Computed values

| crystal | space group | case | measured | functional | remark | result |
|---|---|---|---|---|---|---|
| AsTeSe | C2/m, monoclinic | - | - | HSE06 | - | theoretical lowest direct bandgap 0.44 eV; bandgap calculated with spin–orbit coupling (SOC) 0.23 eV |
| Mg3Te2Se | Cc, monoclinic | (33-1)-oriented surface | - | r²SCAN+rVV10 | - | E_surf 0.5 J/m² |
| Ag2HgSiSe4 | I-4, tetragonal | - | - | r²SCAN+rVV10 | - | D_calc 6.20 g/cm³; energy relative to the most stable decomposition products 20 meV/atom; cohesive energy 3.13 eV atom⁻¹ |
| åkermanite-type Ba2CoGe2O7 | - | - | - | HSE06 | - | heat of formation -2.3 eV atom⁻¹ |
| BaGa2B2O7 | Cmcm, orthorhombic | - | - | HSE06 | - | magnetization M 0.0 μ_B/atom |
| Cs2NaInF6 | Fm-3m, cubic | - | volume 17.65 Å³/atom (diffraction) | r2SCAN | - | average volume per atom 18 Å^3/atom |
| TbRhAs | Pnma, orthorhombic | (102)-oriented surface | - | r2SCAN | - | E_surf 1.3 J/m² |
| WIn15Sb8P8 | C2, monoclinic | - | - | r²SCAN+rVV10 | - | average volume per atom 29 Å^3/atom |
| Bi2MoO6 | Aea2, orthorhombic | N_O center | - | r²SCAN, against HSE06's band edges | - | position of the defect's donor level below E_CBM 1.66 eV |
| bixbyite In2O3 | Ia-3 | - | band gap 2.9 eV (bixbyite) | G0W0 with spin-orbit coupling | - | theoretical band gap 2.9 eV |
| Zr5Rh2In4 | Pbam, orthorhombic | - | - | r2SCAN | - | modulus of rigidity (G) 60 GPa; E 153 GPa |
| PrTi6As7O24 | P1, triclinic | - | - | r2SCAN | - | bulk modulus K 83 GPa |
| CrGeTe3 | R-3, rhombohedral | (0001)-oriented surface | - | r²SCAN+rVV10 | - | ionization energy 5.2 eV |
| Mg2AuInTe4 | I-42m, tetragonal | (101)-oriented surface | - | r²SCAN+rVV10 | - | E_surf 0.4 J/m² |
| HfTaSe4 | C2/m | - | - | vdW-DF-cx | - | heat of formation -1.0 eV atom⁻¹ |
| Sc16O15 | R-3m, rhombohedral | (10-14)-oriented surface | - | r2SCAN | on the ScO side of (10−14), with the saddle 0.54 eV below the gas | activation barrier E_a for dissociative adsorption of NH3(g) calculated with the r2SCAN functional 0.00 eV |
| Ga2SnTe | I-42d | - | - | the study of doping limits (r²SCAN+rVV10, against HSE06's band edges) | - | p-type dopability limit above the valence band edge -0.16 eV; n-type doping limit below the conduction band minimum 0.167 eV |
| Ti2SiC | P63/mmc | interstitial Na | - | r2SCAN | - | change in total magnetic moment of the cell on adding one Na atom 0.00 μB |
| Sc5GeSe5 | C2/m, monoclinic | (010)-oriented surface | - | the study of adsorption in BEEF-vdW (on RPBE's structures) | - | BEEF-vdW error estimate for E_ads(O) 0.29 eV |
| wolframite-type ScNbO4 | P2/c, monoclinic | - | - | an optimally tuned hybrid (PBE-based) | - | optimally tuned short-range exact-exchange fraction 23.0 %; spread of the Wannier function used for tuning 1.12 Å² |
| Al2GeTe | I-42d, tetragonal | neutral V_Al center, Al-rich chemical potentials | - | r²SCAN+rVV10 | - | defect formation energy 2.4 eV |
| kesterite-type Cu2ZnGeSe4 | - | spin-unpolarized | - | r²SCANh | - | heat of formation -0.5 eV atom⁻¹ |
| Ba2Zn(PO4)2 | P21/c, monoclinic | - | - | HSE06 | - | theoretical band gap 6.4 eV |
| Bi2In2Se5 | P-3m1, trigonal | (01-13)-oriented surface | - | r²SCAN+rVV10 | - | E_surf 0.6 J/m² |